Compound; Space group; Case; Theory; Volume per atom [Å³ per atom]; lab value
trigonal Ge3Si5; P3m1; -; GFN1-xTB (tight binding); 22.8; -
R8 Ge; -; biaxial ε_∥ = +2%, (0001) plane; PET-OMAD-S (machine-learned potential); 20.9; unstrained Ge (Fd-3m): volume = 22.63 Å³/atom (298 K, diffraction)
hexagonal Ti6BSi2; P-62m; biaxial ε_∥ = -0.8%, (0001) plane; MACE-MPA-0 (machine-learned potential); 14.5; unstrained Ti6BSi2 (P-62m): volume = 14.86 Å³/atom (diffraction)
tetragonal Ta2Se8I; I422; biaxial ε_∥ = -0.8%, (001) plane; PBEsol; 25.9; -